Computed values

Formula	Space group	System	Method	Remark	Result	measured
CsCl-type CoAl	-	(001) biaxial strain, ε = -0.5%	GGA-PBEsol	-	mass per unit volume 6.381 g/cm3; mean nearest-neighbor separation 2.440 Å; shortest Co–X distance (X in the first shell) 2.440 Å; longest Co bond length in the first coordination shell 2.440 Å; strain perpendicular to the (001) plane 0.427 %	unstrained CoAl (B2, Pm-3m): density 6.14 g/cm³ (from lattice parameters)
rhombohedral LaGaO3	R-3c, rhombohedral	-	HSE06@PBE	-	theoretical band gap E_g 5.26 eV	LaGaO3 (Pnma): band gap 4.4 eV
In2AlP2As	I-4m2, tetragonal	-	GGA-PBEsol	-	single-crystal elastic constant C13 54.09 GPa; single-crystal elastic constant C33 95.17 GPa; single-crystal elastic constant C44 43.47 GPa; ν_H 0.291; empirically predicted hardness H_V 5.062 GPa; speed of sound (longitudinal, polycrystalline) 5.053 km s⁻¹	-
Al3P2Sb	I-4m2, tetragonal	(001) biaxial strain, ε = +0.8%	PET-OMat-S+D3(BJ) (machine-learned potential)	-	average volume per atom 23.0 Å3/atom	-
Li3Au	Fm-3m, cubic	-	GGA-PBEsol	-	a 6.219 Å; mass per unit volume 6.016 g/cm3; mean nearest-neighbor separation 2.693 Å	a = 6.302 Å (Fe3Al type (D0_3))
CaGaSnH	P3m1, trigonal	-	GGA-PBEsol	without LO-TO splitting	highest-frequency Γ mode without LO–TO splitting 1255 cm^-1	-
rock-salt TaC	Fm-3m	+1.6% biaxial strain in the (001) plane, other dimensions held	r²SCAN	-	bulk resistivity × MFP, basal plane 7.169 10⁻¹⁶ Ω m²; c-axis resistivity scaling figure of merit (ρ_0λ) 7.096 10⁻¹⁶ Ω m²; ΔE vs. the undeformed cell 14.42 meV atom⁻¹; half-trace of the in-plane stress tensor (compression negative) 12.55 GPa	-
Y4BiAs3	Pm-3m	-	GGA-PBEsol	doubtful: the k-mesh, or the interpolation on it, may be too coarse	orientation-averaged linear thermal expansion coefficient α_L(300 K) 10.75 ×10⁻⁶ K⁻¹; Grüneisen γ(300 K) 1.554	-
Na	Im-3m	+2.25% shear strain between [110] and [001]	GGA-PBE	-	average DOS within approximately ±0.2 eV of the Fermi level 0.458 states/eV per atom; Fermi-surface average of v_F 10.73 10⁵ m/s; direction-averaged Drude plasma frequency 6.052 eV; ρ_0λ averaged over transport directions 13.92 10⁻¹⁶ Ω m²; ΔE vs. the undeformed cell 0.209 meV atom⁻¹; shearing stress 0.109 GPa	unstrained Na (Im-3m): plasma energy 5.7 eV (Drude fit to optical data)
B2 RuAl	Pm-3m	-	GGA-PBEsol	-	average DOS within approximately ±0.4 eV of the Fermi level 0.729 states/eV per atom; modulus of rigidity (Hill average) 116.3 GPa; Hill-averaged Young's modulus 296.9 GPa; single-crystal elastic constant C11 342.2 GPa; single-crystal elastic constant C12 160.5 GPa; single-crystal elastic constant C44 137.2 GPa	shear modulus 106 GPa (polycrystal, experimental column of Table 8), Young's modulus 271 GPa (polycrystal, experimental column of Table 8)
In2AlAs2Sb	I-4m2, tetragonal	-	PET-MAD-S 1.6 (machine-learned potential)	without LO-TO splitting	highest-frequency Γ mode without LO–TO splitting 338 cm^-1	-
In3GaSb4	P-43m, cubic	-	PET-OMAD-S (machine-learned potential)	without LO-TO splitting	highest-frequency Γ mode without LO–TO splitting 191 cm^-1	-
α-NiS	P63/mmc, hexagonal	uniaxial [1-100] strain of -0.8%	DFT-LDA	-	average DOS within approximately ±0.2 eV of the Fermi level 0.597 states/eV per atom; ΔE vs. the undeformed cell 0.255 meV atom⁻¹; longitudinal stress in uniaxial tension (+) or compression (−) -0.758 GPa	-
GaAlAs2	R-3m	-	revPBE	-	average DOS within approximately ±0.2 eV of the Fermi level 0.509 states/eV per atom; Fermi-surface average of v_F 7.259 10⁵ m/s	-
Hf2TiNbN4	I-4m2, tetragonal	-	GGA-PBE	-	enthalpy of formation -1.53 eV per atom	-
TaP	P-6m2, hexagonal	-	rev-vdW-DF2	-	average volume per atom 15.8 Å3/atom	-
rock-salt SrTe	Fm-3m	-	GGA-PBEsol	-	ν_H 0.245; speed of sound (longitudinal, polycrystalline) 3.620 km s⁻¹; transverse elastic wave velocity in the polycrystal 2.102 km s⁻¹; Debye characteristic temperature from elastic data 210.2 K	-
rock-salt AgBr	Fm-3m	at 6 GPa	PBE+D3(BJ)	-	theoretical band gap E_g 0.66 eV	AgBr (NaCl structure, Fm-3m) at ambient pressure: band gap 2.68 eV (indirect, at low temperature)
Ba4Te3S	Pm-3m, cubic	-	GGA-PBEsol	-	mass per unit volume 5.054 g/cm3; mean nearest-neighbor separation 3.408 Å; a 6.817 Å; average distance from S to its 6 nearest neighbors 3.408 Å; average distance from Te to its 6 nearest neighbors 3.408 Å	-
V	Im-3m	-	BLYP	-	average DOS within approximately ±0.4 eV of the Fermi level 1.708 states/eV per atom	-
Cd2HgSeTe2	I-4m2, tetragonal	-	PET-OMAD-S (machine-learned potential)	-	average volume per atom 32.2 Å3/atom	-
3R-InCuO2	-	-	GGA-PBE	doubtful: the gap is so narrow that the bands may be crossed or inverted	theoretical band gap E_g 0.07 eV	-
L10 NiCu	P4/mmm	-	GGA-PBEsol	doubtful	average DOS within approximately ±0.2 eV of the Fermi level 1.165 states/eV per atom	-
β-cristobalite SiO2	I-42d, tetragonal	-	GGA-PBEsol	doubtful	average κ_L at 300 K 12.31 W/(m K); κ_lat ⊥ c at 300 K 12.83 W/(m K); κ_L,c(300 K) 11.26 W/(m K); average lattice thermal conductivity of the isotopically pure crystal at 300 K 12.33 W/(m K)	SiO2 (P3221): thermal conductivity 10.4 W/(m K) (along c, 300 K, TPRC recommended value from measurements); SiO2 (amorphous, fused quartz): thermal conductivity 1.38 W/(m K) (300 K); SiO2 (phase not stated): thermal conductivity 6.19 W/(m K) (single crystal, in the basal plane, 298 K, crystalline silica, polymorph not named)
hcp Re	-	(0001) biaxial strain, ε = -2.4%	EAM (force field)	-	ΔE vs. the undeformed cell 41.39 meV atom⁻¹; half-trace of the in-plane stress tensor (compression negative) -19.40 GPa	-
half-Heusler ScNiSb	F-43m, cubic	P = 7.5 GPa	GGA-PBEsol	doubtful: the gap is so narrow that the bands may be inverted	effective mass of electrons 0.77 m_0	-
sederholmite (NiSe)	-	-	GGA-PBEsol	-	single-crystal elastic constant C13 100.5 GPa; single-crystal elastic constant C33 202.0 GPa; single-crystal elastic constant C44 22.86 GPa; ν_H 0.397; speed of sound (longitudinal, polycrystalline) 4.803 km s⁻¹; transverse elastic wave velocity in the polycrystal 1.985 km s⁻¹	-
hcp Ag	P63/mmc, hexagonal	P = 3 GPa	PET-OMat-S (machine-learned potential)	-	average volume per atom 17.3 Å3/atom	Ag (P63/mmc) at ambient pressure: volume 17.81 Å³/atom (diffraction)
W2Mo	P-3m1, trigonal	-	GGA-PBEsol	-	a 4.451 Å; lattice constant c 2.724 Å; mass per unit volume 16.48 g/cm3; mean nearest-neighbor separation 2.724 Å	-
CaSiO3	R-3c, rhombohedral	with the lattice vectors of CaCO3	HSE06@PBE	-	theoretical smallest valence-to-conduction band gap at the same k-point 5.978 eV	-
ScInN2	R-3m, rhombohedral	-	GGA-PBE	-	average volume per atom 12.2 Å3/atom	-
PbSnSSe	R3m	-	PET-OMAD-S (machine-learned potential)	-	compression modulus 53 GPa	-